Computed values

orthorhombic Hg2MgTe3 (space group No. 44); DFT (PBEsol); E_f -0.36 eV per atom
PbSc2HfO6 (space group R3); MACE-MPA-0 (machine-learned potential); E_f -3.14 eV per atom
cubic SrLaIr4 (space group No. 216); DFT (r2SCAN); E_f -0.56 eV per atom
orthorhombic LaCuZn2Al (space group No. 44); OFR2 (remark: doubtful: it includes the strain energy of another functional's geometry); E_f -0.37 eV per atom
trigonal MgTlBiCl6 (space group No. 149); rMS-RPBEl; E_f -1.23 eV per atom
CuNi4AlP (space group P4/mmm); DFT (PBEsol); E_f -0.50 eV per atom
zinc-blende GaN (space group F-43m); RPA@r²SCAN; E_f -0.63 eV per atom; vs observed: GaN (P63mc): formation enthalpy = -100 kJ/mol
cubic Ta3Si (space group No. 221); MS-B86bl; E_f -0.13 eV per atom; vs observed: Ta3Si (P42/n): formation enthalpy = -154 kJ/mol (298 K)